Computed values

## In2GeS4 (space group I-4m2, tetragonal)
r2SCAN results
cell volume per atom: 22 Å³ per atom

## Ga3N2As (space group R3), at 1.5 GPa
SevenNet-l3i5 (machine-learned potential) results
cell volume per atom: 15 Å³ per atom

## Ga2Al2NAs3 (space group P3m1, trigonal)
GFN1-xTB (tight binding) results
cell volume per atom: 20 Å³ per atom

## Ba3Mg4Zn2Sb6 (space group P31m, trigonal)
PBEsol results
cell volume per atom: 30 Å³ per atom

## Ti4CrFe3 (space group P4/mmm)
PBEsol results
cell volume per atom: 13 Å³ per atom

## Sc5Ag4Si (space group P4/mmm, tetragonal)
PET-OMat-S (machine-learned potential) results
cell volume per atom: 20 Å³ per atom

## Ag2ZnSnSTe3 (space group Cm, monoclinic)
PBEsol+D3(BJ) results
cell volume per atom: 28 Å³ per atom

## BaMgAgGa (space group R3m, rhombohedral)
r2SCAN results
cell volume per atom: 28 Å³ per atom

## ZrNi2Si2 (space group I4/mmm, tetragonal), +2% biaxial strain in the (100) plane
MACE-MPA-0 (machine-learned potential) results
cell volume per atom: 14 Å³ per atom
observed: unstrained ZrNi2Si2 (I4/mmm): volume 13.61 Å³/atom (diffraction)

## Nb9AsO25 (space group P4/n, tetragonal), +3% uniaxial strain along [110]
r2SCAN results
cell volume per atom: 14 Å³ per atom

## Sr4Ni3PdIn4 (space group Pm, monoclinic), +2% biaxial strain in the (010) plane
PBEsol results
cell volume per atom: 23 Å³ per atom

## Ba4Mg4AsP3O2 (space group Amm2, orthorhombic), -3% biaxial strain in the (010) plane
HSE06 results
cell volume per atom: 21 Å³ per atom

## BiZnPTe (space group R-3m)
rev-vdW-DF2 results
cell volume per atom: 26 Å³ per atom

## RbCrTeO6 (space group P312), at 5 GPa
PET-OMat-S (machine-learned potential) results
cell volume per atom: 15 Å³ per atom

## Al4ZrTi2O12 (space group R-3, rhombohedral)
PET-OMat-S (machine-learned potential) results
cell volume per atom: 10 Å³ per atom

## Hf2N2Se (space group P6_3/mmc, hexagonal), +0.8% biaxial strain in the (0001) plane
PBEsol results
cell volume per atom: 15 Å³ per atom